First-principles data

Compound  Space group  Case  Functional  Remark  Result  measured
α-trisilicon tetranitride  P31c  neutral N self-interstitial, 28-atom host supercell, Si-rich regime  PET-OMat-S (machine-learned potential)  -  formation energy E_f 7.05 eV  -
copper indium oxide (CuInO₂)  P3m1  (112̄0) surface plane, 3.5 Å thick  PBE  -  CBM depth below vacuum 4.23 eV  -
Ta2CuAl  Pmmm  -  LDA (VWN)  -  computed energy gap 0.00 eV  -
yttrium hypocarbide electride (112̄0)  R3̄m  5.4 Å thick  PBE  -  work function φ 2.92 eV  Y2C (R-3m): work function = 2.9 eV (polycrystal, photoelectron spectroscopy)
NbPSe (1 0 0)  Immm  5.1 Å thick  r2SCAN  doubtful: it includes the strain energy of another functional's geometry  surface energy 1.22 J m-2  -
B2 nickel monoaluminide (1 1 0)  Pm3̄m  12.1 Å thick  PBE  doubtful: it includes the strain energy of another functional's geometry  surface energy 1.52 J m-2  -
CoNiSi2  -  (110) film, about 9 Å thick ({110} on the underlying tetragonal axes)  PBEsol  -  N(E) within ~0.2 eV of E_F 0.571 states/eV per atom  -
carborundum (SiC)  P6₃/mmc  (112̄0) surface plane, 8.6 Å thick  PBEsol  -  surface energy 2.88 J m-2  SiC (hexagonal, P63mc): mean surface energy = 3 J/m²
antiperovskite Sr₃PbO  -  neutral Pb vacancy defect, 40-atom cell, chemical potentials of the pure elements  PBEsol  doubtful  formation energy E_f 3.50 eV  -
HfTaSi (0 1 0)  Amm2  5.3 Å thick  PBE  -  mean nearest-neighbor separation 2.649 Å; slab thickness between the outermost nuclei 3.637 Å; minimum distance between any two atoms 2.521 Å  -
silver subfluoride (Ag₂F)  -  (101̄0) surface plane, 5.1 Å thick  PBEsol  -  work function φ 6.03 eV  -
CaPd₂Si₂ (1 0 0)  I4/mmm  8.3 Å thick  PBEsol  doubtful  N(E) within ~0.2 eV of E_F 0.599 states/eV per atom  -